First-principles data

We ran PBE0@PBE on Ge2Bi2Se5 in P-3m1 (remark: doubtful: the k-mesh, or the interpolation on it, may be too coarse) and found that its theoretical band gap is 1.35 eV.

When a (111)-oriented slab of Au (about 12 Å thick) is calculated with DFT-LDA, the work function Φ is 5.59 eV.

When a (001) slab of Ag2CO3 in P2_1/m (4.9 Å film) is calculated with DFT-LDA, the conduction band minimum below the vacuum level is 4.53 eV.

We ran revPBE on a (10-10) slab of CoNi2Si6 in P-3m1 (6.6 Å film) (remark: doubtful: it includes the strain energy of another functional's geometry) and found that its surface energy per unit area is 1.50 J m⁻².

We ran PBE+U on a (010) slab of Na2MnCl4 in Pbam (18.1 Å film) (remark: doubtful: it includes the strain energy of another functional's geometry) and found that its surface energy per unit area is 0.22 J m⁻².

We ran DFT (PBE) on a 2D sheet of Ti2VSnS4Se4 and found that its theoretical band gap is 0.00 eV.

When a (100) slab of HfGeO4 in Cmmm (6.5 Å film) is calculated with HSE06@PBE, the theoretical min. direct gap is 3.150 eV.

When a 2D sheet of ordered W0.5Mo0.5S2 in C2/m (2 layers) is calculated with PBE+D3(BJ), the conduction band minimum below the vacuum level is 4.14 eV.

We ran DFT (PBEsol) on a neutral H(i) center in Ta2Si in I4/mcm (24-atom cell) and found that its average DOS within approximately ±0.4 eV of the Fermi level is 0.561 states/eV per atom.

When Na4TeSeO6 in P3 is calculated with DFT (PBEsol) (remark: doubtful: the cell and its end members may not have kept one structure), the ΔH_mix relative to Na2TeO3 (P321) and Na2SeO3 (P321) is 2.173 meV/atom.

We ran r2SCAN meta-GGA on ordered Cd0.25Hg0.25Mg0.125Zn0.375Se in Cm (remark: doubtful: it includes the strain energy of another functional's geometry) and found that its formation energy from the elements is -0.73 eV/atom.

We ran r2SCANh+D4 on a sheet of beta-InSe in P63/mmc (2 layers) and found that its theoretical band gap is 1.98 eV. In the lab, bulk InSe (P63/mmc) shows a band gap of 1.27 eV (300 K, optical absorption).

We ran DFT (PBE) on a neutral N(i) center in Ti5Ge3 in P6_3/mcm (32-atom cell, Ge-rich) (remark: doubtful: it includes the strain energy of another functional's geometry) and found that its ΔEf is -3.90 eV.

We ran WC on O substituting for N (site 2 of 2) in Hf5ZrN6 in C2/m (16.7% O) and found that its average DOS within approximately ±0.4 eV of the Fermi level is 0.327 states/eV per atom.

We ran DFT (PBE) on ScZnSi in P-6m2 and found that its unit-cell parameter a is 4.188 Å and its lattice constant c is 3.263 Å.

We ran revPBE on a (100) slab of rutile-type SiO2 (10.5 Å film) (remark: doubtful: it includes the strain energy of another functional's geometry) and found that its surface energy per unit area is 0.84 J m⁻². When SiO2 (phase not stated) is measured, the mean surface energy is 0.307 J/m² (silica).

We ran MACE-MPA-0 (machine-learned potential) on HfWO4 in Pmmm and found that its cell volume per atom is 12.7 Å³/atom.

We ran DFT (PBE) on a (11-20) slab of ZnSiPAs in R3m (3.9 Å film) and found that its mean nearest-neighbour distance is 2.256 Å, its z_max − z_min of the slab's atomic positions is 3.031 Å and its closest atom–atom distance is 2.147 Å.

We ran DFT (PBEsol) on LiFeO2 in I41/amd (remark: doubtful) and found that its spin polarisation near the Fermi level is -30.95 %.

When a (110) slab of NbRu2Ti in Fm-3m (6.6 Å film) is calculated with DFT (PBEsol), the mean nearest-neighbour distance is 2.617 Å, the z_max − z_min of the slab's atomic positions is 4.474 Å and the closest atom–atom distance is 2.549 Å.

We ran r2SCAN+D3(BJ) on a 2D sheet of HfSSe in C2/m (5 layers) and found that its hole conductivity effective mass (directional harmonic mean) is 0.207 mₑ.

When a 2D sheet of 3R-TaS2 (4 layers) is calculated with DFT-LDA, the average DOS within approximately ±0.2 eV of the Fermi level is 0.738 states/eV per atom.

We ran HSE06@PBE on a neutral V(Te) center (next to 2 Bi and 1 Sb) in a sheet of BiSbSeTe2 (20-atom cell) (remark: doubtful) and found that its conduction band minimum below the vacuum level is 4.10 eV.

When a neutral N(i) center in Zr2CN in Pmmm (under +3% of biaxial strain in the (100) plane ({110} on the underlying cubic axes), 32-atom cell) is calculated with DFT (PBEsol), the average DOS within approximately ±0.4 eV of the Fermi level is 0.269 states/eV per atom.